Calculated properties

crystal & symmetry & case & theory & result & measured \\
\hline
tetragonal Nd$_2$OSb & P4/nmm & - & phonons alone in r2SCAN, at 300 K & electron mean free path λ at room temperature (r2SCAN) 5.2 nm & - \\
ZrIBr & Cm & temperature: 900, bands: hse06, carriers: holes, doping: 19 & strained cells' stresses (r2SCAN) & longitudinal modulus used as AMSET input 37 GPa & - \\
cuprite Cu$_2$O & - & (111)-oriented surface & r²SCAN & E$_{vac}$ − E$_{VBM}$ 5.0 eV & ionisation energy = 5.78 eV ((111) face, 90 K, 6 eV laser photoemission) \\
Bi8SiF6 & P1 & - & HSEsol & total magnetic moment per atom 0.0 μ_B/atom & - \\